According to PBEsol, tetragonal caesium superoxide has a N(E) within ~0.2 eV of EF of 2.098 states/eV per atom and a ⟨vF⟩ of 0.979 10⁵ m/s.

According to r2SCAN+rVV10, Ge₂Ga₂Te₅ [P3̄m1] (under biaxial strain of +2.4% in the (0001) plane, other dimensions fixed) (remark: doubtful: the k-mesh, or the interpolation on it, may be too coarse) has a N(E) within ~0.2 eV of EF of 0.304 states/eV per atom.

According to revTPSS, rutile NbO2 [P42/mnm] has a N(E) within ~0.2 eV of EF of 0.495 states/eV per atom.

According to PBE, Mg6Zn2PN [P4/mmm] (on the lattice of Mg6Zn2BN) has a N(E) within ~0.2 eV of EF of 0.342 states/eV per atom, a VRH shear modulus G of 37.39 GPa, a VRH Young's modulus of 97.19 GPa, a c11 of 167.4 GPa, a c12 of 39.15 GPa and a c13 of 39.37 GPa.

According to PBE, CoRhAl₄ intermetallic [R3̄m] has a N(E) within ~0.2 eV of EF of 0.504 states/eV per atom.

At the PBEsol level, SnSi4CGe4 [Cm] (+0.8% biaxial strain in the (001) plane) shows a N(E) within ~0.2 eV of EF of 0.081 states/eV per atom, an E(ε) − E(0) of 1.254 meV atom⁻¹ and an average in-plane normal stress (+ tensile, − compressive) of 1.315 GPa.

According to r2SCAN+rVV10, Ga₂In₂P₃Sb [P3m1] (remark: doubtful) has a N(E) within ~0.2 eV of EF of 0.100 states/eV per atom.

According to LDA, LaB₆ (lanthanum hexaboride) [Pm3̄m] (under 10 GPa) has a N(E) within ~0.2 eV of EF of 0.121 states/eV per atom.

According to LDA, barium bismuth niobium oxide (Ba₂BiNbO₆) [P4/mmm] (under 4.5 GPa) has a N(E) within ~0.2 eV of EF of 0.134 states/eV per atom.

According to LDA, In₂B₃N₃As₂ [R3m] (remark: doubtful) has a N(E) within ~0.2 eV of EF of 0.164 states/eV per atom.

At the PBE+D3(BJ) level, GeSe2 [P-3m1] shows a N(E) within ~0.2 eV of EF of 0.286 states/eV per atom, a ⟨vF⟩ of 3.323 10⁵ m/s, a VRH shear modulus G of 17.61 GPa, a VRH Young's modulus of 45.56 GPa, a c11 of 107.8 GPa and a c12 of 40.16 GPa. Measurements on GeSe2 (amorphous) find a shear modulus of 10 GPa and a Young's modulus of 27.5 GPa.

According to PBE, IrCo₂ intermetallic [P3̄m1] (under 20 GPa) (remark: not the ground state) has a N(E) within ~0.2 eV of EF of 1.271 states/eV per atom, a ⟨vF⟩ of 3.337 10⁵ m/s, a spin polarisation near the Fermi level of -11.86 % and a maximum site-projected spin moment of 1.521 μB.

At the TPSS level, Al₂AsSb [P4/mmm] (under 2 GPa) shows a N(E) within ~0.2 eV of EF of 0.505 states/eV per atom.

According to PBEsol, Ag₂CuSn intermetallic [Pmm2] has a N(E) within ~0.2 eV of EF of 0.270 states/eV per atom.

At the LAK level, TiMo intermetallic [R3̄m] shows a N(E) within ~0.2 eV of EF of 1.058 states/eV per atom and a ⟨vF⟩ of 4.412 10⁵ m/s.

At the PBE level, WC-type molybdenum mononitride [P6̄m2] shows a N(E) within ~0.2 eV of EF of 0.559 states/eV per atom and a ⟨vF⟩ of 6.132 10⁵ m/s.

At the LDA level, FeSn (iron monostannide) [P6/mmm] (using the FeGe cell parameters) shows a N(E) within ~0.2 eV of EF of 0.839 states/eV per atom, a spin polarisation near the Fermi level of -66.82 % and a maximum site-projected spin moment of 1.231 μB. In experiments on unstrained FeSn (hexagonal kagome (CoSn type), P6/mmm), the ordered moment is 1.85 μB (for Fe, 100 K).

At the PBEsol level, CoCuSn₈ intermetallic [C222] shows a N(E) within ~0.2 eV of EF of 0.467 states/eV per atom.

According to PBEsol, Sr2FeTeO6 [I4/m] (remark: doubtful) has a N(E) within ~0.2 eV of EF of 0.218 states/eV per atom and a spin polarisation near the Fermi level of -86.16 %.

According to LDA, GeSi3C3Sn [Pm] (at 10 GPa) has a N(E) within ~0.2 eV of EF of 0.111 states/eV per atom.

At the r2SCAN+rVV10 level, Ge2Au2Te5 [P-3m1] shows a N(E) within ~0.2 eV of EF of 0.385 states/eV per atom.

At the PBE level, lanthanum bismuth aluminum oxide (La₂BiAlO₆) [P4/mmm] (under 3 GPa) (remark: doubtful) shows a N(E) within ~0.2 eV of EF of 0.161 states/eV per atom.

At the rVV10 level, TiSi2C3 [P3m1] shows a N(E) within ~0.2 eV of EF of 0.392 states/eV per atom.

According to r2SCAN, tungsten molybdenum palladium silicide (WMoPdSi₃) [Amm2] has a N(E) within ~0.2 eV of EF of 0.691 states/eV per atom.

At the PBE+D3(BJ) level, VGaS₂Se₂ [P2/m] shows a N(E) within ~0.2 eV of EF of 0.517 states/eV per atom, a spin polarisation near the Fermi level of 23.78 % and a maximum site-projected spin moment of 0.466 μB.

At the LAK level, Mn6TaPtN2 [P4/mmm] shows a N(E) within ~0.2 eV of EF of 0.431 states/eV per atom, a spin polarisation near the Fermi level of 3.79 % and a maximum site-projected spin moment of 3.598 μB.

At the PBE level, Pd2Au3In2Si3 [P2/m] (remark: doubtful) shows a N(E) within ~0.2 eV of EF of 0.334 states/eV per atom.

At the r2SCAN level, Cu₂PtNi intermetallic [Cmmm] (remark: doubtful) shows a N(E) within ~0.2 eV of EF of 0.724 states/eV per atom and a spin polarisation near the Fermi level of -52.00 %.

At the PBE level, B20 MnSi [P213] (-1% biaxial strain in the (001) plane) shows a N(E) within ~0.2 eV of EF of 0.614 states/eV per atom, a spin polarisation near the Fermi level of -50.90 %, a maximum site-projected spin moment of 1.004 μB, an E(ε) − E(0) of 3.524 meV atom⁻¹ and an average in-plane normal stress (+ tensile, − compressive) of -4.579 GPa. Experiment gives unstrained MnSi (cubic B20, P213) an ordered moment of 0.4 μB (for Mn, helimagnetic ordered state).

According to PBEsol, Nb4CN3 [Pm-3m] (remark: doubtful) has a N(E) within ~0.2 eV of EF of 0.500 states/eV per atom.

According to optB88-vdW, AlB2-type YB2 [P6/mmm] (-0.75% uniaxial strain along [1-100]) has a N(E) within ~0.2 eV of EF of 0.316 states/eV per atom and a ⟨vF⟩ of 6.071 10⁵ m/s.

According to PBEsol, tungsten molybdenum nitride (W₃Mo₂N₅) [Cm] ((100) biaxial strain, ε = +1%) has a N(E) within ~0.2 eV of EF of 0.509 states/eV per atom, an E(ε) − E(0) of 3.667 meV atom⁻¹ and an average in-plane normal stress (+ tensile, − compressive) of 5.746 GPa.